Simulation summary

PBE run on (010)-oriented FeTeS surface (Pmn21), 9.7 Å film (remark: doubtful) finished: average nearest-neighbour interatomic distance = 2.267 Å, geometric slab thickness excluding atomic radii = 10.89 Å, minimum nearest-neighbour distance = 2.118 Å
HSE06@PBE run on (110)-oriented GeSiO4 surface (C2221), 10.0 Å film finished: VBM depth below vacuum = 9.4 eV
HSE06@PBE run on LaI3 (R-3), nanosheet, 2 layers finished: calculated band gap = 4.9 eV; vs observed: bulk LaI3 (Cmcm): band gap = 3.3 eV
LDA run on (11-20)-oriented MoW2Nb3 surface (P3m1), 6.8 Å film finished: DOS within ~0.2 eV of EF = 1.073 states/eV per atom
revPBE run on WSiGe (Pmmn) finished: calculated band gap = 0.0 eV
r2SCAN run on (100)-oriented Ni4As3Bi surface (Imm2), 3.7 Å film finished: calculated band gap = 0.0 eV
PET-OMAD-S (machine-learned potential) run on (010)-oriented Ge5S2Te3 surface (Cm), 8.0 Å film finished: γ_surf = 0.3 J/m^2
PBE run on Ta6AuAg (Pm-3), Cd substituting for Ag, 1 in 4 (remark: doubtful) finished: DOS within ~0.4 eV of EF = 1.099 states/eV per atom
HSE06@PBE run on (001)-oriented ZnMg2O3 surface (Immm), 9.1 Å film finished: electron affinity (EA) = 2.8 eV
LDA run on (10-10)-oriented Al3Ni2Co surface (P-3m1), 14.0 Å film (remark: doubtful: it includes the strain energy of another functional's geometry) finished: γ_surf = 2.4 J/m^2
r2SCAN run on SnGe3SSe3 (Pm), Ga substituting for Ge (next to 1 S and 2 Se), 1 in 12 finished: net magnetic moment of the simulation cell (spin only) = 1 μ_B, maximum spin magnetic moment on a single atom = 0.187 μ_B
rev-vdW-DF2 run on Mo2Zr (I41/amd), zirconium-site titanium (Ti_Zr), under -0.8% of biaxial strain in the (001) plane, 1 in 8 finished: DOS within ~0.4 eV of EF = 0.637 states/eV per atom